DFT results

Task: estimate the r2SCAN, harmonic result for AlTiHf in P6_3/mmc, no. 194.
Answer: r2SCAN-calculated lowest optical vibrational frequency at Γ (minus sign for imaginary modes) 109 cm⁻¹, r2SCAN maximum zone-center phonon frequency without the nonanalytic correction 346 cm⁻¹, softest cell-doubling zone-boundary phonon in r2SCAN (imaginary frequencies given as negative) 60 cm⁻¹, most negative vibrational frequency with the r2SCAN meta-GGA (0 if all frequencies are real) 0 cm⁻¹, maximum phonon frequency (r2SCAN) 355 cm⁻¹ and r²SCAN mean phonon frequency 201 cm⁻¹

Task: estimate the r2SCAN, harmonic result for RhScO3 in Pnma, no. 62.
Answer: r2SCAN-calculated lowest optical vibrational frequency at Γ (minus sign for imaginary modes) -91 cm⁻¹, r2SCAN maximum zone-center phonon frequency without the nonanalytic correction 667 cm⁻¹, softest cell-doubling zone-boundary phonon in r2SCAN (imaginary frequencies given as negative) -140 cm⁻¹, most negative vibrational frequency with the r2SCAN meta-GGA (0 if all frequencies are real) -140 cm⁻¹ and maximum phonon frequency (r2SCAN) 733 cm⁻¹

Task: estimate the r2SCAN, harmonic result for PbGe7 in P-43m, no. 215.
Answer: r2SCAN-calculated lowest optical vibrational frequency at Γ (minus sign for imaginary modes) 53 cm⁻¹, r2SCAN maximum zone-center phonon frequency without the nonanalytic correction 262 cm⁻¹, softest cell-doubling zone-boundary phonon in r2SCAN (imaginary frequencies given as negative) 42 cm⁻¹, most negative vibrational frequency with the r2SCAN meta-GGA (0 if all frequencies are real) 0 cm⁻¹, maximum phonon frequency (r2SCAN) 267 cm⁻¹ and r²SCAN mean phonon frequency 168 cm⁻¹

Task: estimate the r2SCAN+rVV10, harmonic result for Au6InAl2 in I4/mmm.
Answer: r2SCAN-calculated lowest optical vibrational frequency at Γ (minus sign for imaginary modes) 22 cm⁻¹, r2SCAN maximum zone-center phonon frequency without the nonanalytic correction 229 cm⁻¹, softest cell-doubling zone-boundary phonon in r2SCAN (imaginary frequencies given as negative) -24 cm⁻¹, most negative vibrational frequency with the r2SCAN meta-GGA (0 if all frequencies are real) -24 cm⁻¹ and maximum phonon frequency (r2SCAN) 251 cm⁻¹

Q: What does r2SCAN, harmonic give for BiAl8Ga7Sb16 in P1, no. 1?
A: The r2SCAN-calculated lowest optical vibrational frequency at Γ (minus sign for imaginary modes) is 38 cm⁻¹, the r2SCAN maximum zone-center phonon frequency without the nonanalytic correction is 318 cm⁻¹, the softest cell-doubling zone-boundary phonon in r2SCAN (imaginary frequencies given as negative) is 30 cm⁻¹, the most negative vibrational frequency with the r2SCAN meta-GGA (0 if all frequencies are real) is 0 cm⁻¹, the maximum phonon frequency (r2SCAN) is 324 cm⁻¹ and the r²SCAN mean phonon frequency is 165 cm⁻¹.

Task: estimate the harmonic phonons (r2SCAN, with PBEsol+U's Born charges) result for Mn2Ca2As2O in C2/m, no. 12.
Answer: r2SCAN-calculated lowest optical vibrational frequency at Γ (minus sign for imaginary modes) 87 cm⁻¹, r2SCAN maximum zone-center phonon frequency without the nonanalytic correction 557 cm⁻¹, softest cell-doubling zone-boundary phonon in r2SCAN (imaginary frequencies given as negative) 32 cm⁻¹, most negative vibrational frequency with the r2SCAN meta-GGA (0 if all frequencies are real) 0 cm⁻¹, maximum phonon frequency (r2SCAN) 607 cm⁻¹ and r²SCAN mean phonon frequency 183 cm⁻¹

Task: estimate the r2SCAN, harmonic result for Ga2CaSb2O7 in R32, no. 155.
Answer: r2SCAN-calculated lowest optical vibrational frequency at Γ (minus sign for imaginary modes) 40 cm⁻¹, r2SCAN maximum zone-center phonon frequency without the nonanalytic correction 874 cm⁻¹, softest cell-doubling zone-boundary phonon in r2SCAN (imaginary frequencies given as negative) 27 cm⁻¹, maximum phonon frequency (r2SCAN) 895 cm⁻¹, r²SCAN mean phonon frequency 336 cm⁻¹ and ratio of the frequencies just above and just below the lowest phonon gap in r2SCAN (1 for a gapless spectrum) 1.67

Q: What does r2SCAN, harmonic give for HfZr2N4 in Cmcm?
A: The r2SCAN-calculated lowest optical vibrational frequency at Γ (minus sign for imaginary modes) is -39 cm⁻¹, the r2SCAN maximum zone-center phonon frequency without the nonanalytic correction is 708 cm⁻¹, the softest cell-doubling zone-boundary phonon in r2SCAN (imaginary frequencies given as negative) is 32 cm⁻¹, the most negative vibrational frequency with the r2SCAN meta-GGA (0 if all frequencies are real) is -39 cm⁻¹ and the maximum phonon frequency (r2SCAN) is 724 cm⁻¹.

Q: What does r2SCAN, harmonic give for Zn2SrAs2 in P-3m1, no. 164?
A: The r2SCAN-calculated lowest optical vibrational frequency at Γ (minus sign for imaginary modes) is 66 cm⁻¹, the r2SCAN maximum zone-center phonon frequency without the nonanalytic correction is 194 cm⁻¹, the softest cell-doubling zone-boundary phonon in r2SCAN (imaginary frequencies given as negative) is 37 cm⁻¹, the most negative vibrational frequency with the r2SCAN meta-GGA (0 if all frequencies are real) is 0 cm⁻¹, the maximum phonon frequency (r2SCAN) is 228 cm⁻¹ and the r²SCAN mean phonon frequency is 138 cm⁻¹.

Q: What does r2SCAN, harmonic give for Zn2Si2AsP3 in C2?
A: The r2SCAN-calculated lowest optical vibrational frequency at Γ (minus sign for imaginary modes) is 100 cm⁻¹, the r2SCAN maximum zone-center phonon frequency without the nonanalytic correction is 484 cm⁻¹, the softest cell-doubling zone-boundary phonon in r2SCAN (imaginary frequencies given as negative) is 77 cm⁻¹, the most negative vibrational frequency with the r2SCAN meta-GGA (0 if all frequencies are real) is 0 cm⁻¹, the maximum phonon frequency (r2SCAN) is 505 cm⁻¹ and the r²SCAN mean phonon frequency is 270 cm⁻¹.

Q: What does r2SCAN, harmonic give for LiPd7As2 in I4/mmm?
A: The r2SCAN-calculated lowest optical vibrational frequency at Γ (minus sign for imaginary modes) is 67 cm⁻¹, the r2SCAN maximum zone-center phonon frequency without the nonanalytic correction is 327 cm⁻¹, the softest cell-doubling zone-boundary phonon in r2SCAN (imaginary frequencies given as negative) is 35 cm⁻¹, the most negative vibrational frequency with the r2SCAN meta-GGA (0 if all frequencies are real) is 0 cm⁻¹, the maximum phonon frequency (r2SCAN) is 327 cm⁻¹ and the r²SCAN mean phonon frequency is 155 cm⁻¹.

Task: estimate the r2SCAN+rVV10, harmonic result for cubic LaTiO3 in Pm-3m.
Answer: r2SCAN-calculated lowest optical vibrational frequency at Γ (minus sign for imaginary modes) 89 cm⁻¹, r2SCAN maximum zone-center phonon frequency without the nonanalytic correction 639 cm⁻¹, softest cell-doubling zone-boundary phonon in r2SCAN (imaginary frequencies given as negative) -146 cm⁻¹, most negative vibrational frequency with the r2SCAN meta-GGA (0 if all frequencies are real) -146 cm⁻¹ and maximum phonon frequency (r2SCAN) 760 cm⁻¹
Experiment gives LaTiO3 (Pnma) a highest zone-centre phonon of 655 cm⁻¹ (300 K, polarized micro-Raman).

Task: estimate the r2SCAN, harmonic result for WTi35 in P-6m2, no. 187.
Answer: r2SCAN-calculated lowest optical vibrational frequency at Γ (minus sign for imaginary modes) -59 cm⁻¹, r2SCAN maximum zone-center phonon frequency without the nonanalytic correction 294 cm⁻¹, softest cell-doubling zone-boundary phonon in r2SCAN (imaginary frequencies given as negative) -47 cm⁻¹, most negative vibrational frequency with the r2SCAN meta-GGA (0 if all frequencies are real) -59 cm⁻¹ and maximum phonon frequency (r2SCAN) 294 cm⁻¹

Q: What does r2SCAN+rVV10, harmonic give for ZnHg2Se3 in Cc, no. 9?
A: The r2SCAN-calculated lowest optical vibrational frequency at Γ (minus sign for imaginary modes) is 19 cm⁻¹, the r2SCAN maximum zone-center phonon frequency without the nonanalytic correction is 213 cm⁻¹, the softest cell-doubling zone-boundary phonon in r2SCAN (imaginary frequencies given as negative) is 16 cm⁻¹, the most negative vibrational frequency with the r2SCAN meta-GGA (0 if all frequencies are real) is 0 cm⁻¹, the maximum phonon frequency (r2SCAN) is 217 cm⁻¹ and the r²SCAN mean phonon frequency is 119 cm⁻¹.

Task: estimate the r2SCAN, harmonic result for AlSc17Cu18O36 in P-3m1, no. 164 (element: Al).
Answer: r2SCAN-calculated lowest optical vibrational frequency at Γ (minus sign for imaginary modes) 53 cm⁻¹, r2SCAN maximum zone-center phonon frequency without the nonanalytic correction 749 cm⁻¹, softest cell-doubling zone-boundary phonon in r2SCAN (imaginary frequencies given as negative) 32 cm⁻¹, most negative vibrational frequency with the r2SCAN meta-GGA (0 if all frequencies are real) 0 cm⁻¹, maximum phonon frequency (r2SCAN) 751 cm⁻¹ and r²SCAN mean phonon frequency 338 cm⁻¹

Q: What does r2SCAN, harmonic give for TaTi4C5 in I4/m, no. 87?
A: The r2SCAN-calculated lowest optical vibrational frequency at Γ (minus sign for imaginary modes) is 209 cm⁻¹, the r2SCAN maximum zone-center phonon frequency without the nonanalytic correction is 706 cm⁻¹, the softest cell-doubling zone-boundary phonon in r2SCAN (imaginary frequencies given as negative) is 122 cm⁻¹, the most negative vibrational frequency with the r2SCAN meta-GGA (0 if all frequencies are real) is 0 cm⁻¹, the maximum phonon frequency (r2SCAN) is 786 cm⁻¹ and the r²SCAN mean phonon frequency is 435 cm⁻¹.

Q: What does r2SCAN, harmonic give for Sn7Zn8Cu16CS32 in Cm, no. 8?
A: The r2SCAN-calculated lowest optical vibrational frequency at Γ (minus sign for imaginary modes) is 56 cm⁻¹, the r2SCAN maximum zone-center phonon frequency without the nonanalytic correction is 568 cm⁻¹, the softest cell-doubling zone-boundary phonon in r2SCAN (imaginary frequencies given as negative) is 47 cm⁻¹, the most negative vibrational frequency with the r2SCAN meta-GGA (0 if all frequencies are real) is 0 cm⁻¹, the maximum phonon frequency (r2SCAN) is 569 cm⁻¹ and the r²SCAN mean phonon frequency is 205 cm⁻¹.

Q: What does r2SCAN, harmonic give for Ba3Sr4O7 in R-3m?
A: The r2SCAN-calculated lowest optical vibrational frequency at Γ (minus sign for imaginary modes) is 40 cm⁻¹, the r2SCAN maximum zone-center phonon frequency without the nonanalytic correction is 440 cm⁻¹, the softest cell-doubling zone-boundary phonon in r2SCAN (imaginary frequencies given as negative) is 22 cm⁻¹, the most negative vibrational frequency with the r2SCAN meta-GGA (0 if all frequencies are real) is 0 cm⁻¹, the maximum phonon frequency (r2SCAN) is 443 cm⁻¹ and the r²SCAN mean phonon frequency is 194 cm⁻¹.

Q: What does r2SCAN, harmonic give for Zr4HfO in C2/c, no. 15 (element: O)?
A: The r2SCAN-calculated lowest optical vibrational frequency at Γ (minus sign for imaginary modes) is 78 cm⁻¹, the r2SCAN maximum zone-center phonon frequency without the nonanalytic correction is 443 cm⁻¹, the softest cell-doubling zone-boundary phonon in r2SCAN (imaginary frequencies given as negative) is 58 cm⁻¹, the most negative vibrational frequency with the r2SCAN meta-GGA (0 if all frequencies are real) is 0 cm⁻¹, the maximum phonon frequency (r2SCAN) is 443 cm⁻¹ and the r²SCAN mean phonon frequency is 192 cm⁻¹.

Q: What does r2SCAN, harmonic give for Al2Pd5Si in Pbam, no. 55?
A: The r2SCAN-calculated lowest optical vibrational frequency at Γ (minus sign for imaginary modes) is 50 cm⁻¹, the r2SCAN maximum zone-center phonon frequency without the nonanalytic correction is 366 cm⁻¹, the softest cell-doubling zone-boundary phonon in r2SCAN (imaginary frequencies given as negative) is -23 cm⁻¹, the most negative vibrational frequency with the r2SCAN meta-GGA (0 if all frequencies are real) is -23 cm⁻¹ and the maximum phonon frequency (r2SCAN) is 371 cm⁻¹.

Q: What does r2SCAN, harmonic give for laihunite (Fe3Si2O8)?
A: The r2SCAN-calculated lowest optical vibrational frequency at Γ (minus sign for imaginary modes) is 104 cm⁻¹, the r2SCAN maximum zone-center phonon frequency without the nonanalytic correction is 965 cm⁻¹, the softest cell-doubling zone-boundary phonon in r2SCAN (imaginary frequencies given as negative) is 62 cm⁻¹, the most negative vibrational frequency with the r2SCAN meta-GGA (0 if all frequencies are real) is 0 cm⁻¹, the maximum phonon frequency (r2SCAN) is 968 cm⁻¹ and the r²SCAN mean phonon frequency is 431 cm⁻¹.

Q: What does r2SCAN, harmonic give for Y4AsTe3 in Cmmm, no. 65?
A: The r2SCAN-calculated lowest optical vibrational frequency at Γ (minus sign for imaginary modes) is 55 cm⁻¹, the r2SCAN maximum zone-center phonon frequency without the nonanalytic correction is 214 cm⁻¹, the softest cell-doubling zone-boundary phonon in r2SCAN (imaginary frequencies given as negative) is 40 cm⁻¹, the most negative vibrational frequency with the r2SCAN meta-GGA (0 if all frequencies are real) is 0 cm⁻¹, the maximum phonon frequency (r2SCAN) is 215 cm⁻¹ and the r²SCAN mean phonon frequency is 124 cm⁻¹.

Q: What does r2SCAN, harmonic give for A15 Nb3Te?
A: The r2SCAN-calculated lowest optical vibrational frequency at Γ (minus sign for imaginary modes) is 115 cm⁻¹, the r2SCAN maximum zone-center phonon frequency without the nonanalytic correction is 267 cm⁻¹, the softest cell-doubling zone-boundary phonon in r2SCAN (imaginary frequencies given as negative) is 83 cm⁻¹, the most negative vibrational frequency with the r2SCAN meta-GGA (0 if all frequencies are real) is 0 cm⁻¹, the maximum phonon frequency (r2SCAN) is 267 cm⁻¹ and the r²SCAN mean phonon frequency is 169 cm⁻¹.

Q: What does r2SCAN, harmonic give for Zr2B in I4/mcm?
A: The r2SCAN-calculated lowest optical vibrational frequency at Γ (minus sign for imaginary modes) is -324 cm⁻¹, the r2SCAN maximum zone-center phonon frequency without the nonanalytic correction is 409 cm⁻¹, the softest cell-doubling zone-boundary phonon in r2SCAN (imaginary frequencies given as negative) is -285 cm⁻¹, the most negative vibrational frequency with the r2SCAN meta-GGA (0 if all frequencies are real) is -324 cm⁻¹ and the maximum phonon frequency (r2SCAN) is 428 cm⁻¹.